Computed values

- CuAu-type GaInP<sub>2</sub>: LDA effective mass of electrons 0.08 m_0; vs expt.: GaInP2 (alloy, F-43m): electron mass 0.092 m_e (film, optically detected cyclotron resonance)
- chalcopyrite AgGaSe2 (I-42d): LDA lowest zone-center optical phonon frequency (negative if imaginary) 18.22 cm⁻¹
- Ti3MoN4 (Cmmm): PBEsol formation energy from the elements -1.54 eV/atom
- willemite-II Si<sub>3</sub>N<sub>4</sub>, -2.4% axial strain in the [111] direction: MACE-MPA-0 (machine-learned potential) strain energy per atom 9.136 meV atom⁻¹, uniaxial tensile stress (negative in compression) -12.63 GPa
- trigonal ZrSSe (P3m1), using the SnSSe cell parameters: PBE+D3(BJ) elastic stiffness c33 35.49 GPa, elastic stiffness c44 11.31 GPa
- FeCoNi2 (R-3m): LDA (VWN) magnetic moment per atom 1.30 μ_B/atom
- rock salt GaN (Fm-3m): PBE formation energy from the elements 0.02 eV/atom; vs expt.: GaN (P63mc): formation enthalpy -37.7 kcal/mol (standard heat of formation extracted from N2 equilibrium pressure curve, equilibrium N2 pressure)
- hexagonal Cu<sub>9</sub>LaMg<sub>2</sub> (P6<sub>3</sub>/mmc): MACE-MPA-0 (machine-learned potential) average volume per atom 15.3 Å³ per atom
- NbNiGe2Si2 (C2): PBEsol Nb-site bond length averaged over the 14 nearest neighbours 2.849 angstrom
- trigonal Mg<sub>6</sub>S<sub>2</sub>Se<sub>3</sub>Te (P3m1): PBEsol elastic Debye temperature θ<sub>D</sub> 248.5 K
- tetragonal WTiO<sub>4</sub> (I-4m2): vdW-DF-C09 density of electronic states g(E) within roughly 0.2 eV on either side of the Fermi level 0.294 states/eV per atom
- 2H-WSe2 (P63/mmc), +1.2% biaxial strain in the (0001) plane: PBE+D3(BJ) lowest zone-center optical phonon frequency (negative if imaginary) 25.19 cm⁻¹, one-third of the trace of the high-frequency dielectric tensor 13.18, zero-frequency electronic refractive index (directional average) 3.630; vs expt.: unstrained WSe2 (P63/mmc): refractive index 4.5